Computed values

| crystal | symmetry | case | theory | result | expt. |
|---|---|---|---|---|---|
| tetragonal PbLi2GeS4 | I-42m | uniaxial [001] strain of +1.2% | r²SCAN | lattice constant a 6.500 angstrom; c lattice constant 7.966 angstrom; crystallographic density Dx 4.163 g cm⁻³; avg. NN distance rNN 2.382 angstrom; shortest bond length from Pb to its first coordination sphere 3.059 angstrom; longest Pb bond length in the first coordination shell 3.261 angstrom | unstrained PbLi2GeS4 (tetragonal, I-42m): a = 6.522, c = 7.76 Å (173 K), density 4.244 g/cm³ (173 K, calculated from X-ray cell) |
| orthorhombic Mg3Se2Te | Imm2 | - | HSE | lattice constant a 4.331 angstrom; length of lattice vector b 13.00 angstrom; c lattice constant 6.106 angstrom; crystallographic density Dx 3.464 g cm⁻³; avg. NN distance rNN 2.612 angstrom | - |
| orthorhombic Zn2CdS2Se | Imm2 | - | HSE | lattice constant a 3.973 angstrom; length of lattice vector b 12.08 angstrom; c lattice constant 5.666 angstrom; crystallographic density Dx 4.717 g cm⁻³; avg. NN distance rNN 2.402 angstrom; mean bond length at the Cd site for 4-fold coordination 2.585 angstrom | - |
| tetragonal vanadium rhenium arsenide VReAs | P4/nmm | - | r²SCAN | lattice constant a 3.944 angstrom; crystallographic density Dx 11.11 g cm⁻³; avg. NN distance rNN 2.534 angstrom; mean bond length at the Re site for 9-fold coordination 2.648 angstrom | - |
| CsTiO6I | P312 | - | r²SCAN | lattice constant a 5.185 angstrom; c lattice constant 6.774 angstrom; crystallographic density Dx 4.249 g cm⁻³; avg. NN distance rNN 2.029 angstrom; shortest bond length from Ti to its first coordination sphere 1.973 angstrom; longest Ti bond length in the first coordination shell 1.973 angstrom | - |
| tetragonal tungsten trioxide | P4/ncc | biaxially strained by -2% in the (001) plane | r²SCAN | lattice constant a 5.116 angstrom; c lattice constant 8.029 angstrom; crystallographic density Dx 7.327 g cm⁻³; avg. NN distance rNN 1.810 angstrom; longest O bond length in the first coordination shell 1.887 angstrom; relative change in the (001) interplanar spacing 1.036 % | unstrained WO3 (P4/ncc): a = 5.288, c = 7.863 Å (diffraction); unstrained WO3 (monoclinic, P21/c): density 7.2 g/cm³ |
| tetragonal Bi3O4Br | P4/mmm | - | r²SCAN | lattice constant a 3.949 angstrom; c lattice constant 9.350 angstrom; crystallographic density Dx 8.781 g cm⁻³; avg. NN distance rNN 2.433 angstrom | - |
| rhombohedral AlBN2 | R3m | - | r²SCAN | lattice constant a 2.848 angstrom; c lattice constant 27.90 angstrom; crystallographic density Dx 3.347 g cm⁻³; avg. NN distance rNN 1.653 angstrom; shortest bond length from N to its first coordination sphere 1.520 angstrom; longest N bond length in the first coordination shell 1.875 angstrom | - |
| monoclinic strontium magnesium tin nitride SrMg3SnN4 | Cm | biaxially strained by +2.25% in the (001) plane | HSE | lattice constant a 12.34 angstrom; length of lattice vector b 3.521 angstrom; c lattice constant 8.551 angstrom; crystallographic density Dx 4.308 g cm⁻³; avg. NN distance rNN 2.129 angstrom; shortest bond length from Sr to its first coordination sphere 2.747 angstrom | - |
| tetragonal cesium lead fluoride CsPb2F5 | I4/mmm | - | r²SCAN | lattice constant a 4.731 angstrom; c lattice constant 13.85 angstrom; crystallographic density Dx 6.885 g cm⁻³; avg. NN distance rNN 2.450 angstrom | - |
| monoclinic Zr2TiS2Se4 | C2/m | - | rVV10 | lattice constant a 13.64 angstrom; length of lattice vector b 3.711 angstrom; c lattice constant 8.811 angstrom; crystallographic density Dx 4.708 g cm⁻³; avg. NN distance rNN 2.592 angstrom; lattice angle β of the conventional cell 105.1 deg | - |
| NiAs-type titanium arsenide | - | under 8 GPa | r²SCAN | lattice constant a 3.586 angstrom; c lattice constant 5.976 angstrom; crystallographic density Dx 6.128 g cm⁻³; avg. NN distance rNN 2.553 angstrom; shortest bond length from As to its first coordination sphere 2.553 angstrom; longest As bond length in the first coordination shell 2.553 angstrom | TiAs (β, NiAs type, P63/mmc) at ambient pressure: a = 3.64, c = 6.15 Å |
| Sc2PN | P4/mmm | at 3 GPa | r²SCAN | lattice constant a 3.470 angstrom; c lattice constant 4.953 angstrom; crystallographic density Dx 3.756 g cm⁻³; avg. NN distance rNN 2.454 angstrom; shortest bond length from N to its first coordination sphere 2.454 angstrom; longest N bond length in the first coordination shell 2.477 angstrom | - |
| tetragonal Ta-Nb-Mo compound TaNb2Mo5 | I4/mmm | biaxially strained by -1.5% in the (001) plane | r²SCAN | lattice constant a 4.459 angstrom; c lattice constant 12.95 angstrom; crystallographic density Dx 10.91 g cm⁻³; avg. NN distance rNN 2.749 angstrom; shortest bond length from Ta to its first coordination sphere 2.746 angstrom; longest Ta bond length in the first coordination shell 2.746 angstrom | - |
| orthorhombic ordered Mg0.75Cd0.25O | Pmmm | uniaxial [100] strain of +1.5% | r²SCAN | lattice constant a 3.106 angstrom; length of lattice vector b 4.359 angstrom; c lattice constant 6.198 angstrom; crystallographic density Dx 4.934 g cm⁻³; avg. NN distance rNN 2.131 angstrom; shortest bond length from Mg to its first coordination sphere 2.082 angstrom | - |
| monoclinic Mg3Te2S | Cc | biaxially strained by +1.5% in the (001) plane | r²SCAN | lattice constant a 7.689 angstrom; length of lattice vector b 13.35 angstrom; c lattice constant 7.479 angstrom; crystallographic density Dx 3.308 g cm⁻³; avg. NN distance rNN 2.592 angstrom; shortest bond length from Mg to its first coordination sphere 2.495 angstrom | - |
| rhombohedral lithium copper fluoride LiCuF2 | R-3m | - | HSE | lattice constant a 2.940 angstrom; c lattice constant 17.42 angstrom; crystallographic density Dx 4.144 g cm⁻³; avg. NN distance rNN 1.875 angstrom | - |
| Ta9Sn2Pb | C2/m | -3.6% biaxial strain in the (100) plane | GGA-PBEsol | lattice constant a 10.21 angstrom; length of lattice vector b 5.978 angstrom; c lattice constant 7.155 angstrom; crystallographic density Dx 15.77 g cm⁻³; shortest bond length from Pb to its first coordination sphere 2.958 angstrom; longest Pb bond length in the first coordination shell 2.989 angstrom | - |
| tetragonal GaIn4P4As | I-4m2 | under 1 GPa | r²SCAN | lattice constant a 4.115 angstrom; c lattice constant 29.25 angstrom; crystallographic density Dx 4.882 g cm⁻³; avg. NN distance rNN 2.506 angstrom | - |
| TaPt5 | C2/m | +3% biaxial strain in the (001) plane | r²SCAN | lattice constant a 9.258 angstrom; length of lattice vector b 4.015 angstrom; c lattice constant 5.519 angstrom; crystallographic density Dx 20.09 g cm⁻³; avg. NN distance rNN 2.738 angstrom; shortest bond length from Pt to its first coordination sphere 2.730 angstrom | - |
| trigonal Fe-Ir-Al compound FeIr3Al2 | P-3m1 | - | r²SCAN | lattice constant a 4.245 angstrom; c lattice constant 5.181 angstrom; crystallographic density Dx 14.10 g cm⁻³; avg. NN distance rNN 2.587 angstrom; mean bond length at the Fe site for 8-fold coordination 2.598 angstrom | - |
| orthorhombic Ti-Ga compound Ti3Ga5 | Pmmm | - | r²SCAN | lattice constant a 3.831 angstrom; length of lattice vector b 3.993 angstrom; c lattice constant 8.077 angstrom; crystallographic density Dx 6.615 g cm⁻³; avg. NN distance rNN 2.696 angstrom | - |
| orthorhombic indium gallium aluminum nitride InGa3Al2N6 | C222 | - | r²SCAN | lattice constant a 4.539 angstrom; length of lattice vector b 13.61 angstrom; c lattice constant 4.536 angstrom; crystallographic density Dx 5.477 g cm⁻³; avg. NN distance rNN 1.935 angstrom | - |
| tetragonal GaAs (gallium arsenide) | P4_2/mnm | biaxially strained by +1.2% in the (001) plane | HSE | lattice constant a 7.026 angstrom; c lattice constant 3.997 angstrom; crystallographic density Dx 4.870 g cm⁻³; avg. NN distance rNN 2.455 angstrom; shortest bond length from Ga to its first coordination sphere 2.455 angstrom; longest Ga bond length in the first coordination shell 2.505 angstrom | unstrained GaAs (zincblende, F-43m): density 5.316 g/cm³ (300 K) |